{"compound": "tetragonal ordered Zr0.5Ti0.5", "space_group": "P4/mmm, no. 123", "method": "PET-OMAD-S (machine-learned potential)", "K_0 [GPa]": 89, "expt.": "Zr0.5Ti0.5 (alloy, P63/mmc): bulk modulus 93.4 GPa (298 K, ultrasonic sound velocities)"}